monoclinic Nb₂Ti₄C₃N₃ (space group Pm, #6) by DFT-PBEsol → volume 10.0 A^3/atom
hexagonal Cu₆MoNb (space group P-6m2, #187), at 2 GPa by PET-MAD-S 1.6 (machine-learned potential) → volume 12.8 A^3/atom
hcp Ru (space group P63/mmc), at 6 GPa by EAM (force field) → volume 13.4 A^3/atom [measured: Ru (P63/mmc) at ambient pressure: volume = 13.57 Å³/atom (diffraction)]
trigonal Ga₃PAs₂ (space group P3m1, #156), P3m1 order with 33% unlike pairs by DFT-PBEsol → volume 21.8 A^3/atom